Computed values

EAM (force field) gives L10 FeNi (space group P4/mmm) (+1% biaxial strain in the (001) plane) a volume of 10 A^3/atom. Measurements on unstrained FeNi (P4/mmm) find a volume of 11.49 Å³/atom (diffraction).

PBE gives Rb2ScAgBr6 (space group Fm-3m, cubic) (under biaxial strain of +3% in the (111) plane) a volume of 35 A^3/atom.

PBE gives wurtzite CuI a volume of 28 A^3/atom. In experiments on it, the volume is 28.51 Å³/atom (diffraction).

Stillinger-Weber (force field) predicts that Hg2Zn5S6Se (space group R3m, rhombohedral) (under biaxial strain of -1.5% in the (0001) plane) has a volume of 21 A^3/atom.